With MACE-MPA-0 (machine-learned potential), we obtain for the W-Sn compound WSn$_2$ (P6$_2$22, #180) a volume per atom of 19.3 Å3/atom.
With LDA, we obtain for Cd$_2$SeTe (P3m1, #156) (+2.4% equibiaxial strain in (0001)) a volume per atom of 30.5 Å3/atom.
Calculations on NbWAl (P-6m2) with PET-OMat-S (machine-learned potential) yield a volume per atom of 17.0 Å3/atom.
With PBE, we obtain for the Ti-W compound TiW$_4$ (Fmmm, #69) (+1.6% equibiaxial strain in (001)) a volume per atom of 16.5 Å3/atom.
Calculations on sinoite (disilicon dinitride oxide) with RPBE yield a volume per atom of 12.4 Å3/atom. In the lab, Si2N2O (Cmc21) shows a volume of 11.70 Å³/atom (diffraction).
Calculations on MnB$_2$O$_4$F (P3$_2$, #145) with PBE+U yield a volume per atom of 10.7 Å3/atom.
With PET-MAD-S 1.6 (machine-learned potential), we obtain for ScYAl$_2$O$_6$ (scandium yttrium aluminum oxide) (R32, #155) (pressure: 3 GPa) a volume per atom of 9.7 Å3/atom.
Calculations on Mg$_4$ZrN$_4$ (magnesium zirconium nitride) (P$\bar{4}$3m, #215) (+0.5% equibiaxial strain in (001)) with PBE yield a volume per atom of 13.5 Å3/atom.